DFT results

| Compound | Space group | System | Method | Remark | Result | expt. |
|---|---|---|---|---|---|---|
| Zn6S5Se | C2 | (100) surface, 17.2 Å film | HSE06 hybrid DFT | - | calculated minimum direct energy gap 3.213 eV | - |
| M'-yttrium tantalate | - | Fe substitutional on Ta (Fe_Ta), 1 out of 4 | HSE06 hybrid DFT | - | ΔE_sub 8.43 eV | - |
| SrCa₂YSe₄ | No. 10 | neutral antisite Ca on the Y sublattice (Ca_Y), 32 atoms/cell | r2SCAN meta-GGA | - | average nearest-neighbor outward relaxation at the defect site 0.045 Å; maximum change in position of a host atom 0.054 Å | - |
| NaCuZrS3 | Cmcm | Mn substituting for Cu, 1 in 6 | HSE06 hybrid DFT | - | calculated maximum gap around the Fermi energy 1.146 eV; calculated energy gap between occupied and unoccupied states 0.000 eV; total magnetic moment per cell 4 μ_B; maximum local spin moment 4.184 μ_B | undoped NaCuZrS3 (Cmcm): band gap = 1.4 eV (powder, diffuse reflectance) |
| InAl3P2Sb2 | P3m1 | - | DFT (PBEsol) | - | calculated band gap Eg 0.27 eV | - |
| V₄Mo₃Co | No. 123 | Mn substitutional on Mo (Mn_Mo) (8-fold site), 1 out of 12 | PET-OMat-S (machine-learned potential) | - | ΔE_sub -0.13 eV | - |
| Pb₃GeSi₁₄C₂ | No. 6 | - | DFT (PBEsol) | - | E_f 0.37 eV per atom | - |
| Sc₃HfCu₂ | No. 99 | - | DFT (PBEsol) | - | magnetization M 0.20 μB per atom | - |
| VNbO₄ | No. 187 | neutral antisite Nb on the vanadium sublattice (Nb_V), pure-element reservoirs, 24-atom supercell | HSE06+D3(BJ) | doubtful: it includes the strain energy of another functional's geometry | E_f -1.44 eV | - |
| ordered ZnSe₀.₁₂₅Te₀.₈₇₅ | No. 25 | - | DFT (PBEsol) | - | arithmetic mean of the Voigt and Reuss shear moduli 24.57 GPa; E_VRH 63.64 GPa; Hill-averaged Poisson ratio 0.295; vL (polycrystal) 3.848 km/s; polycrystalline transverse sound velocity 2.075 km/s; Debye temperature ΘD from the average sound velocity 229.3 K | - |
| TiNbO4 | Pmma | (100) surface, 3.9 Å film | HSE06 hybrid DFT | doubtful | E_vac − E_CBM 3.55 eV | - |
| Ge8SSe3Te4 | Pm | As substituting for Te (site 4 of 4), 1 in 8 | r²SCAN+rVV10 | - | ΔE_sub 0.55 eV | - |
| RhCoZnAl | No. 216 | (110) facet, 10.3 Å thick | DFT-LDA | doubtful: it includes the strain energy of another functional's geometry | E_surf 2.37 J m-2 | - |
| Mg₄CuO₅ | No. 139 | Au substitutional on Cu (Au_Cu), 1 out of 5 | PBEsol+DMFT | - | max. long-lived d moment (PM state) 0.909 μ_B; largest instantaneous d-electron local moment 0.979 μ_B | - |
| HfPd₅Al | No. 123 | - | DFT (PBEsol) | - | C33 245.2 GPa; C44 84.28 GPa; Hill-averaged Poisson ratio 0.314 | - |
| Sr₂PdAg | No. 225 | (110) facet, 13.2 Å thick | HISS | doubtful | DOS near EF (about ±0.2 eV) 0.414 states/eV per atom | - |
| γ′-Cu₃Al | - | Na substitutional on Al (Na_Al), 25% Na substitution | DFT-LDA | - | DOS near EF (about ±0.4 eV) 0.299 states/eV per atom | - |
| orthorhombic magnesium germanium nitride | No. 33 | Cd substitutional on Ge (Cd_Ge), 1 out of 8 | DFT (PBEsol) | - | ΔE_sub 5.55 eV | - |
| Ca₂PtAl₃ | No. 166 | - | optB88-vdW | - | DOS near EF (about ±0.4 eV) 0.471 states/eV per atom | - |
| Fr₃Cu₂AgSb₂ | No. 12 | - | DFT (PBEsol) | - | bulk modulus K 18 GPa | - |
| BaCaCuAl | No. 160 | - | TM | - | DOS near EF (about ±0.4 eV) 0.931 states/eV per atom | - |
| RbNaMg2Bi2 | P4mm | - | PET-MAD-S 1.6 (machine-learned potential) | - | C44 7.23 GPa; Hill-averaged Poisson ratio 0.221; vL (polycrystal) 2.514 km/s; polycrystalline transverse sound velocity 1.504 km/s; Debye temperature ΘD from the average sound velocity 153.5 K | - |
| Cs₂PoCl₂Br₄ | No. 139 | - | DFT (PBEsol) | - | volume 35.4 Å³ per atom | - |
| Nb₄AuZnC₂ | No. 187 | neutral antisite C on the Zn sublattice (C_Zn), 32 atoms/cell | r2SCAN meta-GGA | - | average nearest-neighbor outward relaxation at the defect site -0.085 Å; maximum change in position of a host atom 0.213 Å | - |